Q: What does WC give for Bi1 Cu1 Sn1 (space group #186)?
A: The density of states within about 0.2 eV of the Fermi level is 0.416 states/eV per atom.

Q: What does N12 give for Ir2 O8 Ta1 V1 (space group #71) (+0.5% biaxial strain in the (001) plane)?
A: The volume is 10.7 Å³/atom.

Task: estimate the HSE06+D3 result for Br6 Cu2 Te1 (space group #148) (+1.2% uniaxial strain along [1-100]).
Answer: mean distance to the nearest neighbour 2.416 Å, shortest distance from Te to its first shell of neighbours 2.723 Å and longest distance from Te to its first shell of neighbours 2.729 Å

Task: estimate the PET-OMAD-S (machine-learned potential) result for Br6 Ca1 Na2 Pb1 (space group #146).
Answer: lowest optical phonon at the zone centre (negative if imaginary) 43.15 cm⁻¹

Task: estimate the SevenNet-l3i5 (machine-learned potential) result for Si4 Ta1 Ti3 (space group #6).
Answer: shear modulus (Hill average) 83.80 GPa, Young's modulus (Hill average) 214.3 GPa, Poisson's ratio (Hill average) 0.279, longitudinal speed of sound in a polycrystal 6.719 km/s, transverse speed of sound in a polycrystal 3.723 km/s and elastic Debye temperature 500.7 K

Task: estimate the HSE06 hybrid DFT result for ordered Mg0.25Zn0.75Se0.75Te0.25 (space group #156).
Answer: calculated band gap 1.57 eV

Task: estimate the r2SCAN meta-GGA result for ZrSc2Al9 (space group P-3m1).
Answer: density of states within about 0.4 eV of the Fermi level 0.315 states/eV per atom, shear modulus (Hill average) 77.30 GPa, Young's modulus (Hill average) 184.5 GPa, highest zone-centre vibration of the computed cell 346.3 cm⁻¹, Poisson's ratio (Hill average) 0.194 and longitudinal speed of sound in a polycrystal 7.682 km/s

Task: estimate the r2SCAN meta-GGA result for Ba2 La1 Pt3 Sn3 (space group #155).
Answer: volume 28.0 Å³/atom

Task: estimate the HSE06 hybrid DFT result for monoclinic barium bismuth oxide (space group #12) (+2% biaxial strain in the (001) plane).
Answer: calculated smallest direct gap 1.800 eV

Q: What does GGA-PBEsol give for Ga2 O3 S3 Si2 (space group #1)?
A: The electron effective mass is 0.56 m_e.

Q: What does HSE06 hybrid DFT give for Al1 In1 Ra1 Te4 (space group #23) (+1.2% uniaxial strain along [100])?
A: The longest distance from Ra to its first shell of neighbours is 3.734 Å and the mean transverse strain is -0.313 %.

Q: What does r2SCAN+D4 give for As3 N4 O4 Sb1 (space group #1)?
A: The mean electronic relative permittivity is 3.798 and the long-wavelength refractive index (mean over directions) is 1.949.

Q: What does HSE06 hybrid DFT give for Al5 As1 N2 Sb2 (space group #8)?
A: The volume is 18.5 Å³/atom.

Q: What does GGA-PBEsol give for Al1 Cu3 Nb1 Ti1 (space group #38)?
A: The bulk modulus is 156 GPa.

As measured, unstrained Ge2 N2 O1 (Cmc21) has a volume of 13.68 Å³/atom (diffraction).
Task: estimate the PET-MAD-S 1.6 (machine-learned potential) result for Ge2 N2 O1 (space group #36) (-1% uniaxial strain along [010]).
Answer: volume 13.6 Å³/atom

Task: estimate the HSE06 hybrid DFT result for Zr2Ni2AlSb (space group I-42d).
Answer: highest zone-centre vibration of the computed cell 331.4 cm⁻¹